DFT results

formula & space group & system & method & remark & work function [eV] & experiment \\
\hline
HfSeTe & - & 2D sheet, in-plane strain ε_xx = ε_yy = +2.4% & PW91 & - & 4.96 & - \\
AuIn₄ & Ccce & (110) surface, 8.5 Å slab & r2SCAN & - & 4.04 & - \\
C & - & substitutional N impurity in a sheet, on 1 of 32 sublattice sites & TPSS & doubtful & 3.32 & - \\
RuNi₂Si₆ & Immm & (110) surface, 6.3 Å slab & PBE & - & 4.99 & - \\
Ir4ZnAlB4 & C2/m & (110) surface, 8.5 Å film & PBEsol & - & 4.90 & - \\
ordered Zr₀.₅Ti₀.₅N & Pmmn & (010) surface, 4.4 Å slab & PBEsol & - & 2.68 & - \\
Li₂Mg & Cmcm & (100) surface, 7.3 Å slab & PBE & - & 3.33 & - \\
AlIr & R3̄m & (112̄0) surface, 4.2 Å slab & r2SCAN & - & 4.35 & - \\
ordered SnTe₁.₅Se₀.₅ & - & 2D sheet & r²SCAN+D3(BJ) & - & 5.35 & - \\
AuCuSn2 & Imm2 & (010) surface, 5.2 Å film & PBE & - & 4.42 & - \\
AuCu₂Sn₃ & C2/m & (110) surface, 8.2 Å slab & PBEsol & - & 4.45 & - \\
CuNi3 & Pm-3m & (111) surface, 10.1 Å film & PBE & - & 4.97 & - \\
β-ZrSi & Cmcm & (110) surface, 10.5 Å film & PBEsol & - & 2.80 & - \\
MnP-type NiSi & - & (100) surface, 7.7 Å slab & PBE & - & 4.83 & NiSi (Pnma): work function = 4.82 eV \\
Zr₃SnS₈ & P3̄m1 & 2D sheet, thickness of 2 layers & WC & doubtful & 6.51 & - \\
ScVGe₂Si₂ & Amm2 & (010) surface, 5.4 Å slab & PBE & - & 4.00 & - \\
fcc NiH & - & (110) surface, 21.1 Å slab & revPBE & - & 3.97 & - \\
trigonal Te & P3₂21 & (0001) surface, 4.0 Å slab & HSE06 & - & 4.30 & Te (P3121): work function = 5 eV (photoelectric) \\
Mn2SeTe & P4mm & sheet, 3 layers & rev-vdW-DF2 & doubtful & 4.25 & - \\
CoNiCu & I4mm & (110) surface, 7.1 Å slab & PBE & - & 4.64 & - \\
CuAu-type NiPt & - & (110) surface, 15.4 Å slab & LDA & - & 5.35 & - \\
1T-TiTe₂ & - & 2D sheet, thickness of 4 layers & PBE+D2 & - & 4.81 & TiTe2 (1T-CdI2 type, P-3m1): work function = 5.5 eV ((001) face, very-low-energy electron diffraction) \\
Zr2InC MAX phase & P63/mmc & (11-20) surface, 6.7 Å film & r²SCAN+rVV10 & - & 3.30 & - \\
rhombohedral Bi & - & (112̄0) surface, 9.1 Å slab & PBEsol & - & 4.04 & Bi (A7, R-3m): work function = 4.28 eV (thermionic) \\
ordered NiGe₀.₅Si₀.₅ & Pmc2₁ & (010) surface, 11.5 Å slab & PBE & - & 4.37 & - \\
NbS₂ & P4₂/mnm & (001) surface, 8.2 Å slab & LDA & - & 5.01 & - \\
TiTaSiGe & Pmmn & (100) surface, 3.6 Å slab & r2SCAN & - & 4.03 & - \\
monoclinic WP₂ & - & (100) surface, 14.8 Å slab & PBEsol & - & 4.66 & - \\
MoReS4 & C2/m & sheet, 1 layer & PBE+D3(BJ) & - & 4.48 & - \\
FeNiB₂ & Pmn2₁ & (100) surface, 4.6 Å slab & PBE & doubtful & 5.06 & - \\
FePt2Hg & P4/mmm & (110) surface, 4.1 Å film & r2SCAN & - & 4.89 & - \\
Al₂Cu & P3̄m1 & (101̄0) surface, 7.4 Å slab & PBEsol & - & 4.15 & - \\